- Ti6AlGeN2 (space group R32), no spin: r2SCAN meta-GGA enthalpy of formation -1.05 eV atom⁻¹
- Ac2PoO2 (space group I4/mmm): r2SCAN meta-GGA enthalpy of formation -3.19 eV atom⁻¹
- triiron silicide (space group I4/mmm): r2SCAN meta-GGA enthalpy of formation -0.20 eV atom⁻¹ [measured: Fe3Si (Fm-3m): formation enthalpy = -93.8 kJ/mol (298 K)]
- GaC2H6TeI (space group P1): r2SCAN+rVV10 enthalpy of formation -0.28 eV atom⁻¹
- Ti24Nb25Ge23 (space group Pm): r2SCAN meta-GGA enthalpy of formation -0.53 eV atom⁻¹
- Cu3SbS3 (space group P21/c): r2SCAN meta-GGA enthalpy of formation -0.27 eV atom⁻¹ [measured: formation enthalpy = -189.3 kJ/mol (powder, 298 K, EMF with solid electrolyte)]
- Sc7Zr11HgB34Bi (space group P3m1): r2SCAN meta-GGA enthalpy of formation -0.96 eV atom⁻¹
- Bi2AsS2 (space group C2/m): rev-vdW-DF2 enthalpy of formation -0.27 eV atom⁻¹
- NbPd3 (space group P6_3/mmc): DFT (PBEsol) enthalpy of formation -0.45 eV atom⁻¹
- Sr2YFe3O8 (space group P4/mmm): r2SCAN+U enthalpy of formation -2.58 eV atom⁻¹
- MgMoN2 (space group R3m): r2SCAN meta-GGA enthalpy of formation -1.03 eV atom⁻¹
- BaCa6Bi2SiO6 (space group Cmcm): r2SCAN meta-GGA enthalpy of formation -2.60 eV atom⁻¹
- In2SeS2 (space group Cc): r2SCAN+rVV10 enthalpy of formation -0.71 eV atom⁻¹
- B4ON3F (space group Pnma): r2SCAN+rVV10 enthalpy of formation -1.84 eV atom⁻¹
- Sc2CuSi (space group I41md): r2SCAN+rVV10 enthalpy of formation -0.58 eV atom⁻¹
- AsP (space group Pnnm): r2SCAN+rVV10 enthalpy of formation 0.05 eV atom⁻¹
- In3AlO6 (space group R-3): HSE06 hybrid DFT enthalpy of formation -1.99 eV atom⁻¹
- TlIn7P8 (space group F-43m): r2SCAN+rVV10 enthalpy of formation -0.28 eV atom⁻¹
- ZnGaIO6 (space group P4_2nm): r2SCAN+rVV10 enthalpy of formation -1.16 eV atom⁻¹
- Ni3Ga2Ge (space group P6/mmm): r2SCAN meta-GGA enthalpy of formation -0.32 eV atom⁻¹
- BaV(BO3)2 (space group R-3): r2SCAN+U enthalpy of formation -2.83 eV atom⁻¹
- Ba11As4Se5 (space group P1): r2SCAN meta-GGA enthalpy of formation -1.82 eV atom⁻¹
- Ni2GaSi (space group P4/mmm): r2SCAN meta-GGA enthalpy of formation -0.37 eV atom⁻¹
- Li7MgBi (space group P3m1): r2SCAN+rVV10 enthalpy of formation -0.27 eV atom⁻¹